B2 BeTi was studied in PBEsol (remark: without LO-TO splitting), where its highest zone-center phonon frequency equals 490 cm-1. Within SevenNet-l3i5 (machine-learned potential), BaNCOCl (P21/m) (remark: without LO-TO splitting) is found to have a highest zone-center phonon frequency of 2236 cm-1. Within PET-OMat-S (machine-learned potential), VNbSi2 (R-3m) (remark: without LO-TO splitting) is found to have a highest zone-center phonon frequency of 370 cm-1. Within rev-vdW-DF2, C (Fmmm) (+2% uniaxial strain along [100]) (remark: without LO-TO splitting) is found to have a highest zone-center phonon frequency of 1532 cm-1. In experiments on C (Fmmm), the highest zone-centre phonon is 1584 cm⁻¹ (nanostructure, Raman).